{"formula": "SnGe3", "sg": "P-3m1", "case": "+3% biaxial strain in the (0001) plane", "xc": "DFT-PBE", "minimum optical phonon frequency ω_min at the Γ point (imaginary modes negative) [cm⁻¹]": 37.24}
{"formula": "B2 RuAl", "case": "on the lattice of RuGa", "xc": "rev-vdW-DF2", "average DOS within approximately ±0.2 eV of the Fermi level [states/eV per atom]": 0.832, "mean Fermi velocity ⟨vF⟩ [10⁵ m/s]": 5.396, "Voigt–Reuss–Hill shear modulus [GPa]": 98.68, "aggregate Young's modulus Y (VRH) [GPa]": 251.0, "stiffness matrix element C11 [GPa]": 289.8, "stiffness matrix element C12 [GPa]": 130.1, "measured": "unstrained RuAl (Pm-3m): shear modulus 106 GPa (polycrystal, experimental column of Table 8); unstrained RuAl (B2, Pm-3m): Young's modulus 267 GPa"}
{"formula": "tungsten molybdenum nitride (WMo2N3)", "sg": "C2/m", "xc": "DFT (LDA)", "average DOS within approximately ±0.4 eV of the Fermi level [states/eV per atom]": 0.466}
{"formula": "CsGeI2Br", "sg": "Fmmm", "xc": "DFT (LDA)", "remark": "doubtful: it includes the strain energy of another functional's geometry", "heat of formation [eV atom⁻¹]": -1.15}
{"formula": "HfSiO4", "sg": "P2_1/m", "case": "on the lattice of HfTiO4", "xc": "DFT-PBE", "mean nearest-neighbour distance [Å]": 1.784, "mean distance between the silicon site and the 5 closest atoms [Å]": 1.790}
{"formula": "lead zinc sulfide (PbZnS2)", "sg": "R-3m", "case": "-3% biaxial strain in the (0001) plane", "xc": "AM05", "directionally averaged hole effective mass (harmonic mean) [m_0]": 0.364}
{"formula": "Li2GeWO6", "sg": "P4/m", "xc": "DFT-PBEsol", "Voigt–Reuss–Hill shear modulus [GPa]": 113.1, "aggregate Young's modulus Y (VRH) [GPa]": 278.0, "stiffness matrix element C11 [GPa]": 279.8, "stiffness matrix element C12 [GPa]": 112.2, "stiffness matrix element C13 [GPa]": 75.80}
{"formula": "yttrium scandium aluminum nitride (YScAlN3)", "sg": "P3m1", "xc": "r²SCAN+D3(BJ)", "heat of formation [eV atom⁻¹]": -1.77}
{"formula": "ordered W0.5Mo0.5Si2", "sg": "C2/m", "case": "+3% shear strain between [001] and [010]", "xc": "DFT (LDA)", "average DOS within approximately ±0.2 eV of the Fermi level [states/eV per atom]": 0.085, "E_strain [meV atom⁻¹]": 7.895, "shear stress τ [GPa]": 6.360}
{"formula": "wurtzite AlN", "sg": "P63mc", "case": "-2% uniaxial strain along [0001]", "xc": "DFT-PBEsol", "calculated smallest direct gap [eV]": 4.038, "measured": "unstrained AlN (2H, P63mc): band gap 6.2 eV (300 K)"}
{"formula": "scandium aluminum nitride (Sc5AlN6)", "sg": "R32", "xc": "DFT-PBEsol", "remark": "without LO-TO splitting", "highest optical phonon frequency at Γ [cm⁻¹]": 660}
{"formula": "InCuH2O2", "sg": "P-4m2", "case": "at 2 GPa", "xc": "DFT-PBE", "(V − V0)/V0 [%]": -3.117}
{"formula": "TaSiC2", "sg": "P6_3mc", "xc": "DFT (LDA)", "length of lattice vector a [Å]": 3.180, "cell parameter along the c axis [Å]": 10.90, "crystallographic density Dx [g/cm3]": 8.104, "mean nearest-neighbour distance [Å]": 1.943}
{"formula": "ordered CrP0.5Sb0.5", "sg": "P-6m2", "case": "on the lattice of Cr2PAs", "xc": "DFT-PBE", "average DOS within approximately ±0.2 eV of the Fermi level [states/eV per atom]": 0.599, "mean Fermi velocity ⟨vF⟩ [10⁵ m/s]": 2.810, "spin polarization near the Fermi level [%]": 33.16, "max. atomic spin moment ms [μ_B]": 1.909}
{"formula": "wurtzite SiC", "xc": "PET-OMAD-S (machine-learned potential)", "heat of formation [eV atom⁻¹]": -0.27, "measured": "SiC (3C, F-43m): formation enthalpy -66.9 kJ/mol (300 K)"}
{"formula": "Ga2Al3As4Sb", "sg": "R3m", "case": "+2.4% biaxial strain in the (10-10) plane", "xc": "DFT-PBE", "E_strain [meV atom⁻¹]": 10.35, "avg. in-plane stress (+ = tension) [GPa]": 2.748}